PbSnS$_2$ (Amm2), (001) biaxial strain, ε = -1% by r2SCAN+rVV10 → volume 24.4 Å³ per atom
Hf2PtNiSi4 (Pm), +1.5% biaxial strain in the (001) plane by PET-OMat-S (machine-learned potential) → volume 15.2 Å³ per atom
MnIr$_2$Ga$_4$ (R$\bar{3}$m) by HSE12s → volume 15.4 Å³ per atom
NiVO4 (P2/c), at 3 GPa by PET-OMat-S (machine-learned potential) → volume 10.0 Å³ per atom
InGa4P2As3 (Imm2), -1.5% biaxial strain in the (001) plane by GFN1-xTB (tight binding) → volume 23.3 Å³ per atom
Ca$_2$NiAu$_3$Ga$_4$ (P$\bar{4}$m2), (100) biaxial strain, ε = +1.2% by HISS → volume 19.6 Å³ per atom
Mg$_3$Nb$_6$O$_{11}$ (P$\bar{3}$m1), (0001) biaxial strain, ε = -1.5% by GGA-PBEsol → volume 11.5 Å³ per atom [lab value: unstrained Mg3Nb6O11 (P-3m1): volume 11.80 Å³/atom (diffraction)]
SrHg4Ge3 (P4/mmm) by optB88-vdW → volume 24.9 Å³ per atom